1. Co2MnPb3 (#65): PBEsol density of electronic states g(E) within roughly 0.2 eV on either side of the Fermi level 0.794 states/eV per atom, spin polarization near the Fermi level 2.20 %, Hill-averaged shear modulus GH 43.54 GPa, VRH-averaged elastic modulus E 113.7 GPa, highest spin magnetic moment among all atomic sites 3.061 μB, νH 0.305
2. B2 IrY: HSE06 volume per atom 19.8 Å³/atom [measured: volume = 19.65 Å³/atom (diffraction)]
3. RhSbV (#216), under 2.5 GPa: HSE06 magnetic moment 0.49 μ_B/atom
4. Hf10ZnCd (I4/mmm): HSE06 E_form 0.01 eV atom⁻¹
5. Al2BaIrRh (#119), at the lattice parameters of BaRhIrSn2: r²SCAN phonon resistivity ρph perpendicular to c at room temperature 32.78 micro-ohm cm, ρc (phonon-limited, 300 K) 86.85 micro-ohm cm, electron-phonon coupling constant λ 0.215, electronic mean free path at room temperature 14.72 nm
6. ReS2Se2Ta (#156): HSE06+D3(BJ) calculated VBM–CBM gap 0.00 eV
7. Bi8Pd3Rh (C2/m): PET-MAD-S 1.6 (machine-learned potential) elastic-constant Debye temperature TD 98.97 K
8. Na3P (#191): r²SCAN calculated VBM–CBM gap 0.57 eV